Simulation summary

PBEsol+DMFT at 600 K with a fixed double counting, paramagnetic predicts that Al3CuMn2 (P4/mmm) (double counting: fixed, bands: pbesol, kelvin: 600) has a DMFT gap in the paramagnetic phase of 0.0 eV, a largest PM-state long-lived site magnetic moment along one axis calculated with DMFT of 2.56 μ_B and a maximum DMFT instantaneous local moment √⟨m_z²⟩ of 2.96 μ_B. PBEsol+DMFT at 600 K, paramagnetic gives Ti4HfMnN5 (P4/nmm) (double counting: following, bands: pbesol, kelvin: 600) a DMFT gap in the paramagnetic phase of 0.0 eV. r2SCAN+DMFT at 600 K with a fixed double counting, paramagnetic gives FeMnB (C2/m) (double counting: fixed, kelvin: 600) a DMFT gap in the paramagnetic phase of 0.0 eV. PBEsol+DMFT at 600 K with U = 5.2 eV and a fixed double counting, paramagnetic gives Al5PdCu4O10 (R-3m) (u: 5.2, double counting: fixed, bands: pbesol, kelvin: 600) a DMFT gap in the paramagnetic phase of 0.0 eV, a mass enhancement m*/m from DFT+DMFT of 1.05, a γ_DMFT per f.u. of 6.7 mJ/(mol K²), a largest PM-state long-lived site magnetic moment along one axis calculated with DMFT of 0.14 μ_B and a maximum DMFT instantaneous local moment √⟨m_z²⟩ of 0.87 μ_B. r2SCAN+DMFT at 600 K with a fixed double counting, paramagnetic predicts that CoPd4Zn3 (I4/mmm) (double counting: fixed, bands: r2scan, kelvin: 600) has a DMFT gap in the paramagnetic phase of 0.0 eV and a maximum DMFT instantaneous local moment √⟨m_z²⟩ of 1.95 μ_B. PBEsol+DMFT at 600 K with a fixed double counting, paramagnetic gives Al4Cu2Fe3Mg (P4/mmm) (double counting: fixed, bands: pbesol, kelvin: 600) a DMFT gap in the paramagnetic phase of 0.0 eV, a mass enhancement m*/m from DFT+DMFT of 1.74, a γ_DMFT per f.u. of 38.3 mJ/(mol K²), a largest PM-state long-lived site magnetic moment along one axis calculated with DMFT of 0.82 μ_B and a maximum DMFT instantaneous local moment √⟨m_z²⟩ of 1.82 μ_B. r2SCAN+DMFT at 600 K with a fixed double counting, paramagnetic predicts that Fe7Nb2Ta3 (P-3m1) (double counting: fixed, bands: r2scan, kelvin: 600) has a DMFT gap in the paramagnetic phase of 0.0 eV and a largest PM-state long-lived site magnetic moment along one axis calculated with DMFT of 0.65 μ_B. r2SCAN+DMFT at 600 K with a fixed double counting, paramagnetic gives Mn3MoC2 (P-3m1) (double counting: fixed, bands: r2scan, kelvin: 600) a DMFT gap in the paramagnetic phase of 0.0 eV. PBEsol+DMFT at 600 K with a fixed double counting, paramagnetic predicts that NbSe3 (P21/m) has a DMFT gap in the paramagnetic phase of 0.0 eV, a mass enhancement m*/m from DFT+DMFT of 1.10, a γ_DMFT per f.u. of 1.6 mJ/(mol K²), a maximum DMFT instantaneous local moment √⟨m_z²⟩ of 1.68 μ_B and a largest PM-state long-lived site magnetic moment along one axis calculated with DMFT of 0.10 μ_B. In experiments on it, the band gap is 0 eV (a metal, no gap). r2SCAN+DMFT at 600 K with a fixed double counting, paramagnetic gives Ti4O5N (I212121) (double counting: fixed, bands: r2scan, kelvin: 600) a DMFT gap in the paramagnetic phase of 0.0 eV, a largest PM-state long-lived site magnetic moment along one axis calculated with DMFT of 0.78 μ_B and a maximum DMFT instantaneous local moment √⟨m_z²⟩ of 1.34 μ_B. r2SCAN+DMFT at 600 K with a fixed double counting, paramagnetic predicts that GaCo4Ge3 (R3) has a DMFT gap in the paramagnetic phase of 0.0 eV, a maximum DMFT instantaneous local moment √⟨m_z²⟩ of 1.38 μ_B and a largest PM-state long-lived site magnetic moment along one axis calculated with DMFT of 0.26 μ_B. r2SCAN+DMFT at 600 K with a fixed double counting, paramagnetic predicts that Ru8CrTi3Zr12O4 (R-3m) (double counting: fixed, bands: r2scan, kelvin: 600) has a DMFT gap in the paramagnetic phase of 0.0 eV, a long-lived local magnetic moment (DMFT) of 2.21 μ_B and an instantaneous on-site magnetic moment m_inst (DMFT) of 2.85 μ_B. PBEsol+DMFT at 600 K, paramagnetic predicts that Ni2Fe10O15(SeO3)2 (R32) (double counting: following, kelvin: 600) has a DMFT gap in the paramagnetic phase of 3.6 eV, a largest PM-state long-lived site magnetic moment along one axis calculated with DMFT of 4.72 μ_B and a maximum DMFT instantaneous local moment √⟨m_z²⟩ of 4.74 μ_B. PBEsol+DMFT at 600 K, paramagnetic predicts that NiLiN (Pmc21) (double counting: following, bands: pbesol, kelvin: 600) has a DMFT gap in the paramagnetic phase of 0.0 eV, a mass enhancement m*/m from DFT+DMFT of 1.30, a γ_DMFT per f.u. of 4.7 mJ/(mol K²), a largest PM-state long-lived site magnetic moment along one axis calculated with DMFT of 0.11 μ_B and a maximum DMFT instantaneous local moment √⟨m_z²⟩ of 1.10 μ_B. PBEsol+DMFT at 600 K with a fixed double counting, paramagnetic predicts that SnCo (R-3m) (double counting: fixed, bands: pbesol, kelvin: 600) has a DMFT gap in the paramagnetic phase of 0.0 eV, a mass enhancement m*/m from DFT+DMFT of 1.86, a γ_DMFT per f.u. of 12.3 mJ/(mol K²), a largest PM-state long-lived site magnetic moment along one axis calculated with DMFT of 0.68 μ_B and a maximum DMFT instantaneous local moment √⟨m_z²⟩ of 1.54 μ_B. In the lab, SnCo (P6/mmm) shows a band gap of 0 eV (metallic, no gap). PBEsol+DMFT at 600 K, paramagnetic predicts that V2Ti4MgLiN8 (C222) (double counting: following, bands: pbesol, kelvin: 600) has a DMFT gap in the paramagnetic phase of 0.0 eV.